Computed values

CoB2O4 (C2/c)
functional: DFT-PBEsol
remark: not the ground state
average volume per atom: 8 Å³ per atom

Lu₂AsBi (R3̄m, No. 166), (0001) in-plane biaxial strain of +2.4%
functional: r²SCAN+SOC
average volume per atom: 27 Å³ per atom

SnGeSi (Imm2, No. 44)
functional: r²SCAN+SOC
average volume per atom: 26 Å³ per atom

GaCaSrSbO₆ (I4̄, No. 82)
functional: DFT-PBEsol
average volume per atom: 12 Å³ per atom

Sn₂GeSiO₈ (C2/m, No. 12)
functional: DFT (LDA)
average volume per atom: 10 Å³ per atom

ordered Pd₄Te₀.₅S₀.₅ (P4̄, No. 81)
functional: r²SCAN+SOC
average volume per atom: 16 Å³ per atom

V (Im3̄m, No. 229), uniaxially strained by -0.75% along [111]
functional: BLYP
average volume per atom: 14 Å³ per atom
experiment: unstrained V (Im-3m): volume = 13.82 Å³/atom (diffraction)

KNa2Au3SbP (R3m), +0.8% biaxial strain in the (0001) plane
functional: DFT (r2SCAN)
average volume per atom: 25 Å³ per atom

Sr₂TeI₂ (P3̄m1, No. 164)
functional: vdW-DF2
average volume per atom: 45 Å³ per atom

TiNaKRbOF₅ (Imm2, No. 44)
functional: r²SCAN+D3(BJ)
average volume per atom: 15 Å³ per atom

Ga₃Al₂AsBi₄ (Imm2, No. 44)
functional: DFT (r2SCAN)
average volume per atom: 30 Å³ per atom

Ga₃InTe₂S₂ (P3m1, No. 156), pressurized to 1.5 GPa
functional: r²SCAN+D3(BJ)
average volume per atom: 26 Å³ per atom

GaCuSTe (I2₁2₁2₁, No. 24)
functional: DFT-PBEsol
average volume per atom: 22 Å³ per atom

Sn₂AgIn₂ (P3m1, No. 156)
functional: DFT (r2SCAN)
average volume per atom: 26 Å³ per atom

W₂CrCN₂ (C2, No. 5), pressurized to 5 GPa
functional: DFT-PBEsol
average volume per atom: 9 Å³ per atom

Pd₂RbCs₃Te₂Se₂ (P1, No. 1)
functional: DFT-PBEsol
average volume per atom: 34 Å³ per atom